DFT results

Cd2Hg3Se3Te2 (#160)
functional: PBEsol
density: 7.074 g/cm³
mean distance to the nearest neighbour: 2.694 Å
lattice constant a: 4.442 Å
lattice constant c: 54.33 Å
mean distance from the Hg site to its 4 nearest neighbours: 2.719 Å

NiAs-type NiBi (P63/mmc), +1% uniaxial strain along [0001]
functional: r2SCAN
lowest optical phonon at the zone centre (negative if imaginary): 92.79 cm⁻¹

ZrCu (Pm-3m)
functional: r2SCAN
volume: 17 Å³ per atom

Ba2GeTe3 (#164)
functional: PBEsol
formation energy: -1.1 eV per atom

YOBiS2 (#129)
functional: PBE+D3(BJ)
lowest optical phonon at the zone centre (negative if imaginary): 30.90 cm⁻¹

TlBiMo2O6 (Pmm2), -3% biaxial strain in the (100) plane
functional: LDA
density of states within about 0.2 eV of the Fermi level: 0.317 states/eV per atom

NaInF4 (#166)
functional: rev-vdW-DF2
calculated smallest direct gap: 4.048 eV

cubic SrHfO3 (Pm-3m)
functional: GW (G0W0 from LDA)
calculated band gap: 5.8 eV
measured: band gap 6.1 eV (cubic perovskite)

Ag2SnSi (#31)
functional: PBE
density of states within about 0.2 eV of the Fermi level: 0.387 states/eV per atom

Ag4VOsO6 (#5)
functional: r2SCAN
largest spin moment on one atom: 1.830 μB

SrCu2O3 (Cmmm), -1.2% biaxial strain in the (010) plane
functional: PBEsol
density of states within about 0.2 eV of the Fermi level: 0.317 states/eV per atom
energy relative to the unstrained cell: 2.608 meV/atom
mean in-plane stress, positive in tension: -2.142 GPa

KF (Fm-3m), at 2.5 GPa
functional: PBEsol
volume: 17 Å³ per atom
measured: KF (Fm-3m) at ambient pressure: volume 19.11 Å³/atom (diffraction)

NaLiSn4As4 (P2/m)
functional: r2SCAN
density of states within about 0.2 eV of the Fermi level: 0.271 states/eV per atom

Fe4PtNi2 (#166)
functional: EAM (force field)
bulk modulus: 186 GPa

Ti3CN2 (#164), +1.5% equibiaxial strain in (11-20)
functional: PBE
lattice constant a: 3.052 Å
lattice constant c: 7.516 Å
density: 5.088 g/cm³
mean distance to the nearest neighbour: 2.134 Å
shortest distance from N to its first shell of neighbours: 2.129 Å
longest distance from N to its first shell of neighbours: 2.200 Å

TiSi5N8 (#6)
functional: PBE
remark: doubtful: it includes the strain energy of another functional's geometry
formation energy: -1.2 eV per atom

MgZnO2 (Pm), -0.5% biaxial strain in the (001) plane
functional: PBE
longest distance from O to its first shell of neighbours: 2.177 Å
strain normal to the (001) plane: 0.285 %

Zr3TiN4 (#166)
functional: LAK
remark: doubtful: it includes the strain energy of another functional's geometry
formation energy: -1.8 eV per atom

Ta4NbC5 (#139), under 8 GPa pressure
functional: PBE
lattice constant a: 3.141 Å
lattice constant c: 22.20 Å
density: 13.30 g/cm³
mean distance to the nearest neighbour: 2.213 Å
shortest distance from Nb to its first shell of neighbours: 2.221 Å
longest distance from Nb to its first shell of neighbours: 2.230 Å

Na3Bi2 (#15), -2.4% uniaxial deformation along [100]
functional: LDA
volume: 28 Å³ per atom

HfTaNb2N4 (#156)
functional: rev-vdW-DF2
remark: doubtful: it includes the strain energy of another functional's geometry
formation energy: -1.4 eV per atom

Bi2BrICl4, sheet
functional: PBE
remark: doubtful
electron affinity: 4.2 eV

Mg2HfTiO6 (#123)
functional: PBEsol+U
mean electron effective mass: 0.27 electron masses

Zn3InScO6 (R3m)
functional: r²SCAN+D3(BJ)
mean electron effective mass: 0.26 electron masses

GaAlN2 (P3m1), +2.25% shear strain between [11-20] and [1-100]
functional: LDA
mean distance to the nearest neighbour: 1.895 Å
shortest distance from Al to its first shell of neighbours: 1.887 Å
longest distance from Al to its first shell of neighbours: 1.898 Å

Co4B3 (#15)
functional: PBE
shortest distance from B to its first shell of neighbours: 1.876 Å
longest distance from B to its first shell of neighbours: 2.388 Å

Ca2ZrTiO6 (#123)
functional: PBEsol
mean electron effective mass: 0.57 electron masses

TaVN2 (#25), -1% uniaxial deformation along [100]
functional: revPBE
volume: 10 Å³ per atom

Au4CuAgSn6 (#156)
functional: PBEsol
formation energy: -0.2 eV per atom

HfTaTiN3 (#44)
functional: PBEsol
formation energy: -1.7 eV per atom

KBiO2 (#99)
functional: vdW-DF-cx
remark: doubtful: it includes the strain energy of another functional's geometry
formation energy: -1.3 eV per atom

PtSiCSn (P3m1)
functional: MACE-MPA-0 (machine-learned potential)
elastic constant C44: 12.92 GPa